DFT results

Measurements on BaS (Fm-3m) find a formation enthalpy of -465 kJ/mol (293 K). rock-salt BaS in Fm-3m was studied in vdW-DF3-opt2, where its formation enthalpy equals -2.24 eV/atom.

1T-CrTe2 in P-3m1 was studied in revPBE+D3 (remark: D3 may have made this false), where its volume per atom equals 23.2 Å^3/atom.

Within r2SCAN+rVV10, Mo5Ge3 in P63/mcm is found to have a lattice parameter along the a axis of 7.397 angstrom and a lattice constant c of 5.099 angstrom.

In experiments on Ba5Nb4O15 (P-3m1), a = 5.79, c = 11.794 Å (powder XRD). hexagonal perovskite Ba$_5$Nb$_4$O$_{15}$ was studied in rev-vdW-DF2, where its lattice parameter along the a axis equals 5.805 angstrom and its lattice constant c equals 11.797 angstrom.

F4 Mg1 Sr1 in P2$_1$ (geometry optimized with r2SCAN) was studied in HISS, where its calculated band gap equals 10.28 eV.

Within r2SCAN+D4, zero-dimensional perovskite Cs$_4$PbBr$_6$ in R$\bar{3}$c (remark: the highest of several in any direction) is found to have a ν$_{LO}$(Γ) of 128 1/cm.

As measured, FePt3 (Pm-3m) has a = 3.871 Å (L1_2). isoferroplatinum (FePt$_3$) was studied in revPBE, where its lattice parameter along the a axis equals 3.924 angstrom.

When Sr2TiO4 (I4/mmm) is measured, the band gap is 3.33 eV (Ruddlesden-Popper n=1 layered perovskite, tetragonal, powder, UV-Vis diffuse reflectance). Within HSE06 hybrid DFT, Ruddlesden-Popper Sr2TiO4 in I4/mmm (on the r2SCAN structure) is found to have a calculated band gap of 3.52 eV.

Within r2SCAN+D4, Al3 Ce1 Ni2 in P6/mmm is found to have a volume per atom of 15.9 Å^3/atom.

When NiFe2O4 (Fd-3m) is measured, the bulk modulus is 198.2 GPa (single crystal, from measured single-crystal elastic constants). Within RPA, inverse spinel NiFe$_2$O$_4$ in Imma (at the r2SCAN+U geometry) is found to have a bulk modulus B of 187 GPa.

When F3 In1 (R-3c) is measured, the formation enthalpy is -1189.9 kJ/mol (298 K). Within DFT (PBE), F3 In1 in R$\bar{3}$c is found to have a formation enthalpy of -2.50 eV/atom.

In the lab, Cd1 Ce1 Cs1 Se3 (Cmcm) shows a = 4.388, b = 15.758, c = 11.424 Å (153 K, diffraction, on the paper's own axes). Cd1 Ce1 Cs1 Se3 in Cmcm was studied in BEEF-vdW, where its lattice parameter along the a axis equals 4.484 angstrom, its b-axis lattice constant equals 16.349 angstrom and its lattice constant c equals 11.631 angstrom.

Within DFT (PBE), As2 Br3 Cd4 in Pa$\bar{3}$ is found to have a formation enthalpy of -0.52 eV/atom.

When Cs3 Cu2 I5 (Pnma) is measured, a = 10.147, b = 11.675, c = 14.386 Å (diffraction, on the paper's own axes). Cs3 Cu2 I5 in Pnma was studied in AM05, where its lattice parameter along the a axis equals 10.350 angstrom, its b-axis lattice constant equals 11.749 angstrom and its lattice constant c equals 14.621 angstrom.

LiCaAlF$_6$ (LiCAF) was studied in r2SCAN meta-GGA, where its bulk modulus B equals 75 GPa.

Within r2SCAN+rVV10, Eu2W3O12 in C2/c is found to have a spin magnetic moment μ$_S$ on the europium atom of 5.94 μ_B.

Within MS2, Bi1 Cu1 O1 Se1 in P4/nmm is found to have a formation enthalpy of -0.65 eV/atom.

Experiment gives Ba2YCu3O7 (Pmmm) a volume of 13.28 Å³/atom (diffraction). Ba2YCu3O7 in Pmmm was studied in BLYP, where its volume per atom equals 14.3 Å^3/atom.

In experiments on MnGeO3 (Pbca), the volume is 12.20 Å³/atom (diffraction). orthopyroxene MnGeO$_3$ was studied in revPBE+D3 (remark: D3 may have made this false), where its volume per atom equals 12.3 Å^3/atom.

Within AM05, B6 Yb1 in Pm$\bar{3}$m is found to have a formation enthalpy of -0.39 eV/atom.

When As (R-3m) is measured, a = 3.77, c = 10.57 Å (A7, 298 K). gray As in R$\bar{3}$m was studied in SCAN, where its lattice parameter along the a axis equals 3.766 angstrom and its lattice constant c equals 10.715 angstrom.

Within B3LYP, h-TbInO$_3$ (geometry optimized with r2SCAN) (remark: 4f levels left out) is found to have a calculated direct band gap of 4.11 eV.

Al2 H2 O6 Si1 in Pnma was studied in revTPSS, where its lattice parameter along the a axis equals 8.989 angstrom, its b-axis lattice constant equals 8.561 angstrom and its lattice constant c equals 4.688 angstrom.

As measured, Na3SbS4 (P-421c) has a = 7.165, c = 7.29 Å (diffraction). Within OFR2, tetragonal Na$_3$SbS$_4$ is found to have a lattice parameter along the a axis of 7.053 angstrom and a lattice constant c of 7.213 angstrom.

Within rVV10, Nb2SnC MAX phase in P63/mmc is found to have a formation enthalpy of -0.36 eV/atom.

In the lab, Cr1 F2 (P21/c) shows a formation enthalpy of -757 kJ/mol (298 K). Cr1 F2 in P2$_1$/c was studied in PBE0, where its formation enthalpy equals -2.81 eV/atom.

Within r2SCAN meta-GGA, spinel LiTi$_2$O$_4$ in Fd$\bar{3}$m is found to have a formation enthalpy of -3.12 eV/atom.

Within r2SCAN+rVV10, Mn5Si3-type Y$_5$Si$_3$ is found to have a formation enthalpy of -0.80 eV/atom.

Measurements on ZrSi (Pnma) find a = 6.993, b = 3.784, c = 5.3 Å (powder, Debye-Scherrer XRD, on the paper's own axes). α-ZrSi in Pnma was studied in r2SCAN meta-GGA, where its lattice parameter along the a axis equals 7.010 angstrom, its b-axis lattice constant equals 3.788 angstrom and its lattice constant c equals 5.314 angstrom.

When CdGeAs2 (I-42d) is measured, the C33 is 86.6 GPa (single crystal), the C44 is 42.1 GPa (tetragonal, single crystal, 298 K) and the C66 is 40.8 GPa (tetragonal, single crystal, 298 K). chalcopyrite CdGeAs$_2$ was studied in SCAN, where its elastic stiffness coefficient c$_{33}$ equals 82.8 GPa, its elastic stiffness coefficient c$_{44}$ equals 42.2 GPa and its elastic stiffness coefficient c$_{66}$ equals 40.2 GPa.

When Mo5Si3 (I4/mcm) is measured, the formation enthalpy is -67 kcal/mol (tetragonal T1, 298 K). tetragonal Mo$_5$Si$_3$ was studied in rev-vdW-DF2, where its formation enthalpy equals -0.38 eV/atom.

Experimentally, Tl2Ba2CaCu2O8 (I4/mmm) has a Debye temperature of 254 K (Tl-2212, polycrystal, calorimetric, low-temperature limit, low-temperature specific heat). Within r2SCAN meta-GGA, Tl2Ba2CaCu2O8 in I4/mmm is found to have a longitudinal elastic wave velocity of 4.67 km s⁻¹, a v$_T$ of 2.60 km s⁻¹ and a Debye temperature of 350 K.